Calculated properties

Within LC-ωPBE, nickel replacing iridium (Ni_Ir) in Mg₂IrInO₆ (#146) (1-in-4 replacement) (remark: not the ground state; doubtful) is found to have a computed largest gap near EF of 2.553 eV.
Within HSE06, silicon replacing indium (Si_In) in corundum-type In₂S₃ (1-in-12 replacement) is found to have a computed largest gap near EF of 0.970 eV and a computed highest occupied to lowest unoccupied eigenvalue gap of 0.000 eV. In experiments on undoped In2S3 (I41/amd), the band gap is 2.12 eV (powder, optical characterisation).